formula	space group	system	experimental value	functional	calculated E_gap [eV]
ordered GeS0.5Se0.5	Pmn21	strained +2.4% in shear between [100] and [001]	unstrained GeS0.5Se0.5 (alloy, Pnma): band gap 1.38 eV (polarised absorption and photoreflectance)	HSE06@PBE	1.47
La2MoO6	I-42m	-	band gap 3.65 eV (powder, absorption edge from reflection spectrum)	AM05	3.58
ordered In0.5Ga0.5S	-	2D form	-	PBE+D3	1.95
ZnBe5O6	Cm	-	-	HSEsol	6.51
SrHfCO	P3m1	-	-	HSE06@PBE	2.28
boron monophosphide (BP)	F-43m	using the BAs cell parameters	unstrained BP (F-43m): band gap 2.0 eV (300 K)	PW91	1.46
Na2SbNbO6	R-3	-	-	PBE	2.72
TaHfS2Se2	Pm	+1.5% biaxial strain parallel to (100)	-	PBE+D3(BJ)	0.00
corundum-type diindium trioxide	-	(0001)-plane biaxial strain: +3%, cell clamped out of plane	unstrained In2O3 (corundum (α), R-3c): optical gap 3.7 eV	PBE0@PBE	2.86
ordered Mg0.5Zn0.5Se0.25Te0.75	Pm	-	-	B3LYP	2.13
TiHfSe4	P-3m1	-	-	PBEsol	0.00
PtInGa	F-43m	-	-	LDA	0.00
Ti2CaPbO6	P4/mmm	under 3 GPa pressure	-	HSEsol	3.25
ordered Mg0.5Cd0.5Ga2O4	F-43m	uniaxial strain ∥ [110]: +2%	-	HSE06@PBE	3.78
Sc3AlN4	P-6m2	-	-	r²SCAN+rVV10	1.35
ordered MoS1.5Se0.5	P3m1	uniaxial strain ∥ [1-100]: +1%	MoS1.5Se0.5 (alloy, P63/mmc): optical gap 1.79 eV (1 layer, photoluminescence)	PBE	0.67